Calculated properties

| formula | space group | system | functional | remark | result | lab value |
|---|---|---|---|---|---|---|
| Bi1 Ca2 Cd1 Sb1 | Cmc21 | - | HSE06 | - | computed widest band gap in the vicinity of the Fermi level 0.637 eV; computed E_LUMO − E_HOMO 0.637 eV | - |
| Cr2 Sc1 Te4 | C2/m | - | PBEsol | - | K0 48 GPa | - |
| Cl6 Cs1 Na1 Rb1 Y1 | F-43m | - | WC | doubtful: it includes the strain energy of another functional's geometry | E_mix (ref. Cs2NaYCl6 and Rb2NaYCl6, both Fm-3m) 0.218 meV atom⁻¹ | - |
| 1T-SiTe2 | - | - | LDA | - | density of states within about 0.4 eV of the Fermi energy 0.447 states/eV per atom | - |
| cubic TiS2 | Fd-3m | - | WC | doubtful: it includes the strain energy of another functional's geometry | formation energy -1.3 eV per atom | TiS2 (P-3m1): formation enthalpy = -407 kJ/mol (powder, thermochemical tables of Kubaschewski et al.) |
| Ag2 Ba1 S2 Se2 V1 | C2 | - | PBEsol | - | net magnetic moment μ 0.1 Bohr magnetons per atom | - |
| Rb2 Se5 V1(001) slab | C2 | slab thickness = 9.8 Å | HSE06 | not the ground state; doubtful: the cell isn't fully relaxed | largest local magnetic moment (spin contribution) 0.209 μB | - |
| Ir1 Si1 Zr1(100) slab | Pnma | slab thickness = 9.8 Å | r2SCAN | - | density of states within about 0.2 eV of the Fermi energy 0.474 states/eV per atom | - |
| Cu2 Hf1 S1 Se2(001) slab | C2/m | slab thickness = 6.6 Å | r²SCAN+D3(BJ) | - | E_vac − E_VBM 4.5 eV | - |
| Ag1 In1 Zn1 | P3m1 | - | HSE06 | - | volume per atom 20 Å³ per atom | - |
| Al3 Co1 Cu2 Sc2 Zr1 | Amm2 | - | r²SCAN+rVV10 | - | density of states within about 0.4 eV of the Fermi energy 0.787 states/eV per atom | - |
| Ag1 Ca1 Sr1(001) slab | C2/m | slab thickness = 21.7 Å | MS-PBEl | - | density of states within about 0.2 eV of the Fermi energy 0.799 states/eV per atom | - |